DFT results

Ruddlesden-Popper Zr3Ba4S10 (space group I4/mmm, no. 139) | hybrid DFT (HSE06) | theoretical smallest direct gap 1.573 eV
Hf3ZrIn2C2 (space group P-3m1), P-3m1 order with 17% unlike pairs | DFT (PBEsol) | density of states within about 0.4 eV of the Fermi level 0.303 states/eV per atom | energy relative to the P3m1 order 0.030 meV/atom
SiO2 (space group P6322), -0.8% uniaxial strain along [11-20] | DFT (r2SCAN) | mean electron effective mass 0.57 m_e; vs experimental value: SiO2 (amorphous): electron mass 0.5 m_e (film, tunnelling effective mass, thermally grown thin oxide, Fowler-Nordheim tunnelling)
tetragonal SnSi3 (space group P-4m2, no. 115) | GW (G0W0@PBE) | theoretical smallest direct gap 0.913 eV
Ge4SeTe3 (space group Pmc21), +3% biaxial strain in the (001) plane | evGW0@r2SCAN | theoretical smallest direct gap 0.677 eV
monoclinic C6H8N2 (space group P21/c, no. 14) | r2SCAN+D3(BJ) | volume 8.5 Å³/atom; vs experimental value: volume 9.54 Å³/atom (183 K, diffraction)
C34H44 (space group P-1) | evGW0@r2SCAN | theoretical band gap 3.51 eV
triclinic Sn2HgCdAg4S4Se4 (space group P1, no. 1), at 3 GPa | PET-MAD-S 1.6+D3(BJ) (machine-learned potential) | volume 23.9 Å³/atom
tetragonal Ni6CoZr (space group P4/mmm, no. 123) | AM05 | density of states within about 0.2 eV of the Fermi level 1.294 states/eV per atom | spin polarisation near the Fermi level -71.09 % | largest spin moment on one atom 1.897 μB
CoCu (space group Pm-3m) | DFT (PBEsol) | density 9.290 g/cm³ | mean distance to the nearest neighbour 2.423 Å | lattice constant a 2.797 Å | mean distance from the Cu site to its 8 nearest neighbours 2.423 Å
In2AlAsSb2 (space group F222) | hybrid DFT (HSE06) | theoretical band gap 0.00 eV
tetragonal CrV4Si3 (space group I4/mcm, no. 140) | SevenNet-0 (machine-learned potential) | elastic constant C44 34.17 GPa | Poisson's ratio (Hill average) 0.383 | longitudinal speed of sound in a polycrystal 6.723 km/s | transverse speed of sound in a polycrystal 2.929 km/s | elastic Debye temperature 420.2 K
AuSi4Sb2 (space group C2/m), -1% biaxial strain in the (001) plane | mBEEF | density of states within about 0.2 eV of the Fermi level 0.276 states/eV per atom
tetragonal NiYSi (space group I41md, no. 109) | PBEsol+DMFT | theoretical band gap 0.00 eV
Ru3CuGa4 (space group R-3m) | DFT (PBEsol) | density of states within about 0.2 eV of the Fermi level 0.272 states/eV per atom
Mg4Pd3Zn (space group R-3m) | optB88-vdW | volume 16.4 Å³/atom